{"formula": "delafossite AgAlO₂", "sg": "R3̄m", "xc": "an optimally tuned hybrid (PBE-based)", "optimally tuned short-range exact-exchange fraction [%]": 31.0, "Wannier spread Ω of the orbital used for tuning [Å²]": 0.88}
{"formula": "V9Hg2B16", "sg": "R-3m", "case": "no spin", "xc": "r2SCAN meta-GGA", "cell volume per atom [A^3/atom]": 8.9}
{"formula": "(110) TaNi surface", "sg": "P4/nmm", "case": "spin-restricted", "xc": "r2SCAN meta-GGA", "E_surf [J/m²]": 2.56}
{"formula": "elpasolite Cs2KAlF6", "sg": "Fm-3m", "xc": "r2SCAN meta-GGA", "cell volume per atom [A^3/atom]": 17.4}
{"formula": "CaNiPt₄", "sg": "Cmmm", "xc": "r2SCAN meta-GGA", "total magnetic moment per atom [Bohr magnetons per atom]": 0.00}
{"formula": "Hf", "sg": "P-62m", "xc": "a learned potential, on slabs that it relaxed and DFT didn't", "⟨γ⟩_Wulff (MLIP-relaxed slabs, not DFT-relaxed) [J/m²]": 1.84, "percentage area of the dominant form in the equilibrium habit, from slabs optimised with a machine-learned interatomic potential and not DFT [%]": 40, "equilibrium crystal shape (ECS) flatness (slabs relaxed by ML potential, not DFT)": 1.22, "Wulff shape elongation (MLIP-relaxed slabs, no DFT relaxation)": 1, "Wulff shape sphericity (MLIP-relaxed slabs, no DFT relaxation)": 0.95}
{"formula": "VCo₃Si₄", "sg": "R3", "xc": "r2SCAN meta-GGA", "average formation energy E_f for a vacancy set [eV]": 1.04}
{"formula": "Na₃AgO", "sg": "Pm3̄m", "xc": "HSE06 hybrid DFT", "total magnetic moment per atom [Bohr magnetons per atom]": 0.00}
{"formula": "BeB₁₀C₄", "sg": "C2", "xc": "r2SCAN meta-GGA", "bulk modulus B0 [GPa]": 228}
{"formula": "Fe₂CoGe", "sg": "F4̄3m", "xc": "r2SCAN meta-GGA", "maximum magnetic moment on an individual atom [Bohr magnetons]": 2.84, "Js [T]": 1.49, "Fermi-level spin polarization magnitude [%]": 40, "min(E_non-FM) − EFM [meV per magnetic atom]": 99.7, "experiment": "saturation moment per atom = 1.35 μB (polycrystal, 5 K, SQUID magnetometry at 5 T)"}
{"formula": "(001) Hf₂TiOs₂Au₂ surface", "sg": "I4/mmm", "xc": "r2SCAN meta-GGA", "E_surf [J/m²]": 0.89}
{"formula": "Bi₂Ni₆O₉", "sg": "P3̄", "xc": "r2SCAN+U, with faces that a learned potential relaxed and DFT didn't", "5 nm particle formation energy from slabs optimized with a machine learning potential rather than DFT [eV per atom]": -1.094}